Calculated properties

theta-Al2O3(100), 5.8 Å film
functional: PBE0@PBE
electron affinity: 2.04 eV
measured: Al2O3 (phase not stated): electron affinity = 1.92 eV

TiSTe, sheet
functional: PBEsol
lattice constant a: 3.531 Å
height between the outermost atoms: 3.106 Å

β-Si3N4(0001), 5.9 Å film
functional: non-SCC DFTB (tight binding)
surface energy: 1.60 J/m2
measured: Si3N4 (phase not stated): mean surface energy = 1.8 J/m² (powder, clean, not oxidised)

TaHfTe4 (space group P-3m1), titanium substituting for hafnium (Ti_Hf), 1 in 4
functional: PBE+D3(BJ)
substitution energy: 0.30 eV

MgAl (space group R-3m)
functional: SevenNet-0 (machine-learned potential)
volume: 19.4 Å³/atom

TiWGe2Si2 (space group C2)
functional: PBEsol
volume: 14.4 Å³/atom

ordered RbO3I0.5Br0.5 (space group R3m), neutral iodine interstitial (I_i), 30-atom cell, from the pure elements
functional: MACE-MPA-0 (machine-learned potential)
defect formation energy: 1.22 eV

rock-salt InN(001) (space group Fm-3m), 4.7 Å film
functional: PBEsol
surface energy: 0.92 J/m2

ilmenite-type CdGeO3
functional: PBEsol
computed widest gap near the Fermi level: 1.576 eV
computed gap between filled and empty levels: 1.576 eV

FeCu2SSe2 (space group P3m1)
functional: PBEsol
lattice constant a: 3.757 Å
lattice constant c: 17.22 Å

Zn4TeS3 (space group P-43m), Br substituting for Te, 1 in 4
functional: PET-OMat-S (machine-learned potential)
substitution energy: -0.02 eV

Sc2YN3(010) (space group C2/m), 9.9 Å film
functional: PBE0
computed smallest direct gap: 2.379 eV

MoHfN2 (space group P-6m2)
functional: PBEsol
volume: 10.7 Å³/atom

PtMn3(10-10) (space group P6_3/mmc), 8.9 Å film
functional: LDA
remark: doubtful
density of states at the Fermi level: 0.863 states/eV per atom

Ni12AlGaSi2 (space group I4/mmm)
functional: LDA
volume: 10.3 Å³/atom

Cd2ZnSSe2 (space group I-4m2), neutral Se vacancy, 30-atom cell
functional: PBE
computed widest gap near the Fermi level: 1.213 eV
computed gap between filled and empty levels: 1.213 eV

WS3 (space group P4/ncc), sheet, 3 layers
functional: LDA
ionization energy: 6.02 eV

pyrochlore Ti2La2O7 (space group Fd-3m), niobium substituting for titanium (Nb_Ti), 1 in 8
functional: PBEsol
remark: doubtful
substitution energy: 1.58 eV

LuTe2 (space group P4/nmm), neutral vacant tellurium site (Va_Te) (5-fold site), 24-atom cell, Te-rich
functional: PBEsol
defect formation energy: 3.31 eV

ordered W0.5Mo0.5(010) (space group Cmmm), 4.4 Å film
functional: LDA (VWN)
remark: doubtful: it includes the strain energy of another functional's geometry
surface energy: 3.30 J/m2

Ru2P (space group Pnma), (010) surface, 7.7 Å film
functional: PBEsol
mean distance to the nearest neighbour: 2.314 Å
distance between the film's outermost nuclei: 5.894 Å
shortest distance between two atoms: 2.277 Å

Nb4VTaN6 (space group P-62m)
functional: PBE
density of states within about 0.4 eV of the Fermi level: 0.137 states/eV per atom

PdK2Cl4 (space group P4/mmm), under +0.75% of biaxial strain in the (001) plane
functional: PBEsol
computed widest gap near the Fermi level: 1.966 eV
computed gap between filled and empty levels: 1.460 eV
measured: unstrained PdK2Cl4 (P4/mmm): optical gap = 1.83 eV (single crystal, 8 K, optical absorption)

D022 VPd3 (space group I4/mmm), W substituting for V, 20% W
functional: PBEsol
lattice constant a: 3.819 Å
lattice constant c: 7.753 Å
mean distance from the doped site to its 12 nearest neighbours: 2.717 Å
change in volume per atom: 0.889 %

WMoS3Se (space group P3m1), Re substituting for Mo, 1 in 4
functional: LDA
remark: doubtful: it includes the strain energy of another functional's geometry
substitution energy: 1.73 eV

ordered Si0.5Sn0.25Ge0.25 (space group P-4m2)
functional: LDA
remark: doubtful: it includes the strain energy of another functional's geometry
energy of mixing from SiSn and SiGe in the F-43m structure: 34.71 meV/atom

ordered Ge0.5Si0.5O2(001) (space group P2/c), 9.3 Å film
functional: RPBE
ionization energy: 7.32 eV

Zn2MgO3(010) (space group Imm2), 19.6 Å film
functional: PBE
computed band gap: 1.50 eV
measured: Zn2MgO3 (alloy, P63mc): band gap = 3.99 eV (film, optical transmission)

MoTaS3Se (space group P3m1), neutral molybdenum-on-sulfur antisite defect (Mo_S) (site 1 of 3), 24-atom cell
functional: rev-vdW-DF2
mean outward shift of the defect site's first shell of neighbours: -0.157 Å
largest shift of a host atom: 0.157 Å

TiSiO4 (space group F-43m), fluorine substituting for oxygen (F_O), 25% F
functional: vdW-DF2
net spin moment of the cell: 1 μB
largest spin moment on one atom: 0.908 μB

HfZr5C2N4 (space group Pm)
functional: optB88-vdW
remark: doubtful: it includes the strain energy of another functional's geometry
energy of formation: -1.72 eV/atom

YCrO3 (space group Pnma), (001) surface, 5.2 Å film
functional: PBEsol
remark: not the ground state
surface energy: 1.60 J/m2